Calculations on tetragonal ordered Ga0.5Al0.5P in P-4m2, #115 (+1.2% equibiaxial strain in (110)) with r2SCAN meta-GGA yield a V/N of 20.6 Å³/atom.
With SevenNet-l3i5 (machine-learned potential), we obtain for NiAs-type SnCu (under 2 GPa pressure) a frequency of the lowest Γ-point optical mode (negative values denote imaginary frequencies) of 98.42 cm-1.
With r²SCAN+rVV10, we obtain for cubic TiBr2 (titanium(II) bromide) in Fm-3m, #225 a theoretical Eg of 1.73 eV.
With DFT (PBEsol), we obtain for rock-salt lanthanum monosulphide in Fm-3m, #225 (under 2 GPa pressure) a cell length a of 5.764 angstrom, a density ρ of 5.928 g/cc, a mean nearest-neighbour distance of 2.882 angstrom, a shortest La nearest-neighbour distance of 2.882 angstrom, a longest center-to-vertex distance in the La coordination polyhedron of 2.882 angstrom and a relative change in volume ΔV/V0 of -2.088 %. Experiment gives LaS (Fm-3m) at ambient pressure a density of 5.61 g/cm³ (x-ray). Experiment gives LaS (NaCl type, Fm-3m) at ambient pressure a = 5.86 Å.
With DFT-LDA, we obtain for cubic YCd in Pm-3m, #221 a mean density of states in a window of roughly ±0.2 eV centred on EF of 1.215 states/eV per atom and a mean magnitude of the group velocity on the Fermi surface of 2.792 10⁵ m/s.
With DFT (PBEsol), we obtain for MgO in Fm-3m (+4.5% shear strain between [001] and [110]) a longitudinal wave velocity of the polycrystalline aggregate of 9.514 km s⁻¹, a transverse elastic wave velocity in the polycrystal of 5.899 km s⁻¹ and a Debye temperature from elastic wave velocities of 918.6 K. Experiment gives unstrained MgO (periclase, Fm-3m) a Debye temperature of 936 K (from elastic constants, from room-temperature mean sound velocity). Experiment gives unstrained MgO (rock salt, Fm-3m) a longitudinal speed of sound of 9.709 km/s (293 K, Hill average of single-crystal constants, resonance) and a transverse speed of sound of 6.04 km/s (293 K, Hill average of single-crystal constants, resonance).
Calculations on orthorhombic Li2PdO2 in Immm, #71 with PBE0@PBE yield a theoretical Eg of 3.84 eV.
With DFT (PBEsol), we obtain for AuCu3-type LaPd3 (-1.2% equibiaxial strain in (001)) a ρ0λ along c of 18.32 10⁻¹⁶ Ω m², a strain energy per atom of 2.382 meV per atom and a ⟨σ∥⟩ (tension positive) of -2.087 GPa.
With DFT (PBEsol), we obtain for Li2PdSb in F-43m (on the lattice of Li2PdAl) a mean nearest-neighbour distance of 2.613 angstrom and an average Sb-site bond length (8 nearest neighbors) of 2.613 angstrom.
Calculations on rutile SnO2 in P42/mnm (-1% biaxial strain in the (001) plane) with rigid-ion Morse (force field) yield a frequency of the lowest Γ-point optical mode (negative values denote imaginary frequencies) of 160.9 cm-1.
Calculations on Pt2Si in I4/mmm (+1% biaxial strain in the (001) plane, other dimensions held) with MACE-MPA-0 (machine-learned potential) (remark: doubtful) yield a strain energy per atom of 3.835 meV per atom and a ⟨σ∥⟩ (tension positive) of 3.821 GPa.
Calculations on rhombohedral CdCl2 (cadmium dichloride) in R-3m, #166 with r²SCAN+D3(BJ) yield a theoretical smallest valence-to-conduction band gap at the same k-point of 4.356 eV. Measurements on it find a band gap of 6.4 eV (single crystal, near-normal-incidence reflectance).
Calculations on rock-salt MgSe in Fm-3m (+1.5% uniaxial strain along [110]) with r2SCAN meta-GGA yield a mh* (harmonic average over directions) of 0.398 mₑ, a strain energy per atom of 1.569 meV per atom and a uniaxial stress (+ tensile, − compressive) of 1.656 GPa.
With WC, we obtain for rhombohedral MgGeN2 (magnesium germanium nitride) in R-3m, #166 a theoretical smallest valence-to-conduction band gap at the same k-point of 2.857 eV. Measurements on MgGeN2 (Pna21) find a band gap of 4.28 eV (film, optical transmittance).
With DFT (PBEsol), we obtain for rhombohedral Y2ScGaN4 in R-3m, #166 (at the lattice parameters of Y2ScInN4) a mean nearest-neighbour distance of 2.327 angstrom and an average Ga-site bond length (6 nearest neighbors) of 2.276 angstrom.
With revPBE, we obtain for α-germanium(II) telluride (biaxially strained by +2% in the (0001) plane, cell otherwise fixed) a mh* (harmonic average over directions) of 0.292 mₑ. Experimentally, GeTe (R3m) has a hole mass of 0.3 m_e (2e+20 carriers per cm³, density-of-states).
Calculations on MgZnO2 in P-4m2 (+2% biaxial strain in the (100) plane) with rigid-ion Morse (force field) yield a V/N of 12.1 Å³/atom.
With r2SCAN meta-GGA, we obtain for B2 CoAl in Pm-3m (at 5 GPa) a mean density of states in a window of roughly ±0.2 eV centred on EF of 0.340 states/eV per atom, a mean magnitude of the group velocity on the Fermi surface of 3.379 10⁵ m/s, a Drude ħω_p (rms average over x, y and z) of 3.855 eV and a product of resistivity and electron mean free path, averaged over directions of 19.32 10⁻¹⁶ Ω m².
Calculations on alpha-ditantalum carbide in P-3m1, #164 (-2.4% equibiaxial strain in (0001)) with PET-MAD-S 1.6 (machine-learned potential) yield a strain energy per atom of 22.86 meV per atom and a ⟨σ∥⟩ (tension positive) of -11.22 GPa.
With DFT-LDA, we obtain for L12 ScPd3 in Pm-3m, #221 a V/N of 14.9 Å³/atom. As measured, ScPd3 (Pm-3m) has a volume of 15.63 Å³/atom (diffraction).
Calculations on cubic Pd3Sn in Pm-3m, #221 (at the lattice parameters of Ni3Sn) with DFT (PBEsol) yield a mean density of states in a window of roughly ±0.2 eV centred on EF of 0.277 states/eV per atom and a mean magnitude of the group velocity on the Fermi surface of 3.259 10⁵ m/s.
Calculations on TiAl3-type NbGa3 (-0.75% equibiaxial strain in (001)) with DFT (PBE) yield a mean density of states in a window of roughly ±0.2 eV centred on EF of 0.167 states/eV per atom, a mean magnitude of the group velocity on the Fermi surface of 3.448 10⁵ m/s, a strain energy per atom of 1.773 meV per atom and a ⟨σ∥⟩ (tension positive) of -2.388 GPa.
With DFT (PBEsol), we obtain for perovskite potassium metatantalate (biaxially strained by +2.4% in the (001) plane, cell otherwise fixed) a strain energy per atom of 21.79 meV per atom and a ⟨σ∥⟩ (tension positive) of 10.98 GPa.
Calculations on AlB2-type yttrium diboride in P6/mmm, #191 with DFT-LDA (remark: without LO-TO splitting) yield a highest optical phonon frequency at Γ of 634 cm-1.